Mg2Zn3Al (R-3m), +0.8% (0001) biaxial strain
functional: DFT (PBEsol)
near-Fermi-level density of states (DOS, window half-width ≈ 0.2 eV): 0.325 states/eV per atom
energy difference ΔE with respect to the unstrained lattice: 0.845 meV per atom
direction-averaged in-plane stress σip (positive for tension): 1.015 GPa

Y2InN (R-3m)
functional: DFT (PBEsol)
formation enthalpy: -1.15 eV per atom

ordered Ga0.5Al0.5N (P-4m2), +0.8% (001) biaxial strain
functional: r²SCANh
computed energy band gap: 3.94 eV

SnPb3S2Se2 (Cm)
functional: r2SCAN meta-GGA
V/N: 27.7 Å³ per atom

ordered Ga0.5Al0.5P (P-4m2)
functional: DFT (PBEsol)
V/N: 20.3 Å³ per atom

Heusler MgNi2In (Fm-3m)
functional: TM
V/N: 14.1 Å³ per atom

NaSbTe2 (P4mm)
functional: BEEF-vdW
V/N: 33.6 Å³ per atom

FeCuN (P4/nmm)
functional: r2SCAN meta-GGA
remark: doubtful
GH: 65.30 GPa
Young's modulus (Voigt–Reuss–Hill average): 172.7 GPa
elastic tensor component C11: 310.8 GPa
elastic tensor component C12: 126.7 GPa
elastic tensor component C13: 116.2 GPa
elastic tensor component C33: 178.6 GPa

B3 beryllium selenide, +1.2% (111) biaxial strain
functional: HSE06 hybrid DFT
lowest optical phonon frequency at Γ (imaginary shown as negative): 493.7 cm-1

CaMg2Ag2 (I4/mmm), +2% biaxial strain in the (100) plane
functional: HSE06 hybrid DFT
near-Fermi-level density of states (DOS, window half-width ≈ 0.2 eV): 0.404 states/eV per atom

LuSbO4 (P2/c)
functional: AM05
computed Eg^dir: 2.471 eV

RbLiS (P4/nmm)
functional: SevenNet-0+D3(BJ) (machine-learned potential)
formation enthalpy: -1.33 eV per atom

Nb2VMo (Fm-3m)
functional: HSE06 hybrid DFT
near-Fermi-level density of states (DOS, window half-width ≈ 0.2 eV): 1.056 states/eV per atom
average vF: 5.737 10⁵ m/s
elastic tensor component C11: 262.2 GPa
elastic tensor component C12: 180.9 GPa
elastic tensor component C44: -39.35 GPa

SrPdH4 (Immm), strained +1.5% in shear between [001] and [100]
functional: DFT-LDA
energy difference ΔE with respect to the unstrained lattice: 0.118 meV per atom
shearing stress: 0.215 GPa

Ba5Sb2OSe (P4/mmm)
functional: MACE-MPA-0 (machine-learned potential)
formation enthalpy: -1.60 eV per atom

MoCu2 (P6/mmm)
functional: DFT-LDA
near-Fermi-level density of states (DOS, window half-width ≈ 0.2 eV): 0.811 states/eV per atom
average vF: 3.040 10⁵ m/s

ordered Zr3Sn0.5Si0.5 (Pm-3)
functional: DFT-LDA
near-Fermi-level density of states (DOS, window half-width ≈ 0.4 eV): 1.213 states/eV per atom
ΔE_mix vs. Pm-3n Zr3Si and Pm-3n Zr3Sn: 14.86 meV per atom
max. Γ phonon freq. (computed cell): 232.3 cm-1

AgAu3TeSe (Cm)
functional: r²SCAN+D3(BJ)
crystal density: 9.881 g/cm3
mean nearest-neighbor separation: 2.563 Å
lattice constant a: 8.333 Å
b: 7.910 Å
cell parameter along the c axis: 4.640 Å
cell angle beta (conventional cell): 95.83 degrees

NiSn4 (I4/mmm)
functional: DFT (PBEsol)
near-Fermi-level density of states (DOS, window half-width ≈ 0.2 eV): 0.483 states/eV per atom

SnGe2 (P-3m1)
functional: DFT (PBEsol)
near-Fermi-level density of states (DOS, window half-width ≈ 0.2 eV): 0.059 states/eV per atom

RuPdP (F-43m)
functional: HSE06 hybrid DFT
remark: doubtful
near-Fermi-level density of states (DOS, window half-width ≈ 0.4 eV): 0.377 states/eV per atom

ordered Cd0.75Zn0.25Se (P-43m), external pressure of 10 GPa
functional: r2SCAN meta-GGA
mean electronic dielectric constant ε∞: 6.407
long-wavelength refractive index n∞ averaged over polarisation directions: 2.531
refractive index difference ne − no: 0.000

SrKTlO2 (C2/m)
functional: rVV10
crystal density: 5.666 g/cm3
mean nearest-neighbor separation: 2.513 Å
lattice constant a: 18.74 Å
b: 3.687 Å
cell parameter along the c axis: 6.332 Å
cell angle beta (conventional cell): 103.3 degrees

GaAlNP (Pmc21)
functional: PET-MAD-S 1.6 (machine-learned potential)
bulk modulus K: 126 GPa

In3GaPSb3 (Pm)
functional: DFT-LDA
formation enthalpy: -0.10 eV per atom

ordered Cd0.25Mg0.75S0.75Se0.25 (R3m)
functional: DFT (PBEsol)
elastic tensor component C13: 38.14 GPa
elastic tensor component C33: 89.45 GPa
elastic tensor component C44: 14.50 GPa
polycrystalline Poisson's ratio ν (Hill average): 0.361
polycrystalline P-wave velocity: 5.007 km s⁻¹
shear sound speed (polycrystalline): 2.337 km s⁻¹

RhPtAl2 (Fm-3m)
functional: DFT (PBEsol)
remark: without LO-TO splitting
highest-frequency Γ mode without LO–TO splitting: 316 cm-1

3R-tungsten(IV) sulfide (R3m), -2.4% strain applied along the [1-100] axis
functional: optB86b-vdW
remark: without LO-TO splitting
highest-frequency Γ mode without LO–TO splitting: 433 cm-1
lab value: unstrained WS2 (P63/mmc): highest zone-centre phonon = 438.3 cm⁻¹ (powder, 300 K, infrared reflectance)

K3PSe3S (Cm)
functional: DFT (PBEsol)
effective mass of electrons: 1.03 mₑ

Nb2Co (I4/mcm), -3% (110) biaxial strain
functional: r²SCAN+rVV10
V/N: 14.9 Å³ per atom

Hg3As2I2 (C2/m)
functional: vdW-DF2
computed energy band gap: 0.00 eV

SrAu2GaSn (Imm2)
functional: PET-MAD-S 1.6 (machine-learned potential)
remark: without LO-TO splitting
highest-frequency Γ mode without LO–TO splitting: 204 cm-1